crystal  space group  case  lab value  method  remark  result
CdI2-type SiS2  No. 164  +1.5% [11-20] uniaxial strain  unstrained SiS2 (orthorhombic, Ibam): density 2.02 g/cm³  r2SCAN+D3(BJ)  -  cell parameter a 3.277 Å; c 5.826 Å; D_calc 2.801 g cm⁻³; mean nearest-neighbour (NN) spacing 2.289 Å; shortest S–neighbor distance in the first coordination shell 2.289 Å; d_max from S to its first coordination shell 2.314 Å
trigonal LaH2I  No. 164  [11-20], [0001] shear strain component = +5.4%  -  HSE06+BSE  -  index of refraction n at a wavelength of 589 nm accounting for electron-hole attraction 2.563
monoclinic Ag2CdGeSe2Te2  No. 5  -  -  DFT-r2SCAN  -  calculated Eg 0.26 eV
rhombohedral ordered Ga0.25Al0.75N  No. 166  under biaxial strain of -2% in the (0001) plane  -  DFT-PBEsol  -  strain energy per atom 15.52 meV/atom; half-trace of the in-plane stress tensor (compression negative) -14.97 GPa
cubic La2AgCu  No. 225  -  -  DFT-HSE06  -  bulk modulus K 51 GPa
monoclinic ordered ZnS0.5Se0.25Te0.25  No. 6  -  -  DFT-PBEsol  -  bulk modulus K 66 GPa
rhombohedral YSnN2  No. 166  -  -  DFT-HSE06  -  bulk modulus K 144 GPa
rhombohedral Al2S3  No. 148  -  Al2S3 (γ, ordered-vacancy wurtzite type, trigonal): density 2.36 g/cm³  DFT-r2SCAN  -  D_calc 2.832 g cm⁻³; mean nearest-neighbour (NN) spacing 2.380 Å; cell parameter a 5.995 Å; c 16.97 Å; mean S-site bond distance (CN = 4) 2.413 Å
rhombohedral MgLa2SnO6  No. 148  +1.6% [0001] uniaxial strain  unstrained MgLa2SnO6 (P21/c): highest zone-centre phonon 668.6 cm⁻¹ (powder, Raman)  DFT-r2SCAN  without LO-TO splitting  highest phonon wavenumber at q = 0 (without LO–TO splitting) 676 cm-1
monoclinic Sr4GeTeI2  No. 10  +3% [100] uniaxial strain  -  DFT-HSE06  -  calculated minimum direct band gap 0.699 eV; strain energy per atom 3.644 meV/atom; applied uniaxial stress (σ > 0 for tension) 1.068 GPa
tetragonal WMo2  No. 123  same cell size and shape as TaMo2  -  DFT-PBEsol  -  mean density of states in a window of roughly ±0.2 eV centred on EF 0.551 states/eV per atom; free-carrier plasma energy averaged over all directions 7.589 eV; in-plane Drude plasma frequency 7.599 eV; c-axis Drude plasma frequency 7.568 eV; ρ × λ (directional average) 7.051 10⁻¹⁶ Ω m²; (ρλ)_ab 7.120 10⁻¹⁶ Ω m²
hexagonal Hf2GeN  No. 194  under biaxial strain of +2.4% in the (0001) plane  -  LAK  doubtful  strain energy per atom 11.10 meV/atom
trigonal BaMg2AsBi  No. 156  -  -  AM05  -  V/N 30.4 Å³ per atom
orthorhombic SrSnO3  No. 74  -  SrSnO3 (Pnma): volume 13.13 Å³/atom (diffraction)  vdW-DF-C09  -  V/N 13.5 Å³ per atom
cubic MgAgPdZn  No. 216  -  -  DFT-r2SCAN  -  electron-phonon coupling strength λ 0.326; electron MFP at 300 K 15.68 nm
tetragonal ordered In0.4Al0.6P  No. 119  at a pressure of 1 GPa  -  PET-MAD-S 1.6 (machine-learned potential)  without LO-TO splitting  highest phonon wavenumber at q = 0 (without LO–TO splitting) 458 cm-1